{"formula": "AlNi2Ti", "sg": "P4/mmm, no. 123", "xc": "r2SCAN", "E_form [eV/atom]": -0.52}
{"formula": "CuLa", "sg": "P6_3/mmc, no. 194", "xc": "SevenNet-l3i5 (machine-learned potential)", "remark": "doubtful: it relaxed to a cell whose proportions differ from the given one's by over 8%", "E_form [eV/atom]": -0.22}
{"formula": "Nb2CaO6", "sg": "Pbcn, no. 60", "measured": "formation enthalpy = -2664 kJ/mol, or -3.068 eV/atom (powder, 298.15 K)", "xc": "r2SCAN", "E_form [eV/atom]": -3.18}
{"formula": "YInIr2O7", "sg": "Imma", "xc": "SevenNet-l3i5 (machine-learned potential)", "E_form [eV/atom]": -1.60}
{"formula": "ordered MgZnZr0.5Ti0.5Ir", "sg": "P-4m2, no. 115", "xc": "SevenNet-0 (machine-learned potential)", "E_form [eV/atom]": -0.51}
{"formula": "C6Br3F3", "sg": "C2/c, no. 15", "xc": "mBEEF", "remark": "doubtful: it includes the strain energy of another functional's geometry", "E_form [eV/atom]": -0.47}
{"formula": "ordered Mg0.6Zn0.4S0.4Te0.6", "sg": "Imm2, no. 44", "xc": "r²SCAN+SOC", "remark": "doubtful: it includes the strain energy of another functional's geometry", "E_form [eV/atom]": -1.00}
{"formula": "Hg3Zn2S5", "sg": "R3m", "xc": "PBEsol", "E_form [eV/atom]": -0.39}
{"formula": "ordered Ge0.5Sn0.25Si0.25P", "sg": "I-4, no. 82", "xc": "r2SCAN", "E_form [eV/atom]": 0.17}
{"formula": "PbGeSe2", "sg": "R-3m, no. 166", "xc": "PBEsol", "E_form [eV/atom]": -0.37}
{"formula": "Al2AgPd6", "sg": "Fmmm, no. 69", "xc": "PET-OMat-S (machine-learned potential)", "E_form [eV/atom]": -0.54}
{"formula": "WCo2Si3", "sg": "P-4m2, no. 115", "xc": "SCAN", "remark": "doubtful: it includes the strain energy of another functional's geometry", "E_form [eV/atom]": -0.33}
{"formula": "Ni2NpGe2", "sg": "I4/mmm, no. 139", "xc": "r2SCAN", "remark": "not the ground state", "E_form [eV/atom]": -0.53}
{"formula": "Ta3CP", "sg": "Cmcm, no. 63", "xc": "PBEsol", "E_form [eV/atom]": -0.77}
{"formula": "Ag6CaSb2", "sg": "P4/mmm, no. 123", "xc": "r2SCAN", "E_form [eV/atom]": -0.19}
{"formula": "ZnAuAgSiTe4", "sg": "I-4, no. 82", "xc": "SCAN+rVV10", "E_form [eV/atom]": -0.12}